* trigonal BaO$_{6}$PuSr in P312: r2SCAN cell volume per atom 18.4 Å³ per atom
* trigonal Br$_{2}$Cl$_{6}$Ga$_{2}$V in P$\bar{3}$: r²SCAN+U+rVV10 cell volume per atom 31.3 Å³ per atom
* MgZn2Ga5 in Immm: r2SCAN cell volume per atom 17.9 Å³ per atom
* trigonal Cl$_{6}$RbTcTl in P$\bar{3}$1c: r²SCAN+rVV10 cell volume per atom 30.0 Å³ per atom
* NaLiZn2F6 in C2/c: r2SCAN cell volume per atom 13.6 Å³ per atom
* monoclinic Na$_{2}$S$_{2}$Zn in P2$_{1}$/c: r2SCAN cell volume per atom 21.1 Å³ per atom
* orthorhombic Au$_{5}$Ge$_{3}$La$_{2}$ in Ibam: r2SCAN cell volume per atom 21.3 Å³ per atom
* triclinic Cr$_{2}$O$_{8}$Sr$_{3}$Y in P1: r²SCAN+U cell volume per atom 12.8 Å³ per atom
* bayerite ATH in P2$_{1}$/c: r²SCAN+rVV10 cell volume per atom 7.1 Å³ per atom
* ZrW2O8 in P-3m1: r²SCAN+rVV10 cell volume per atom 15.1 Å³ per atom [observed: ZrW2O8 (P213): volume 17.44 Å³/atom (diffraction)]
* hexagonal P$_{2}$Sc$_{6}$Zn in P$\bar{6}$2m: r2SCAN cell volume per atom 19.6 Å³ per atom
* tetragonal F$_{10}$K$_{4}$Mn$_{3}$ in I4/mmm: r²SCAN+U cell volume per atom 15.4 Å³ per atom
* cubic Cu$_{4}$InZn in F$\bar{4}$3m: r2SCAN cell volume per atom 13.7 Å³ per atom
* orthorhombic Ge$_{4}$ScZr in Amm2: r2SCAN cell volume per atom 18.3 Å³ per atom
* tetragonal HfIr$_{6}$Ru in P4/mmm: r2SCAN cell volume per atom 14.7 Å³ per atom
* monoclinic LiMoO$_{4}$Tl in Cm: r2SCAN cell volume per atom 17.9 Å³ per atom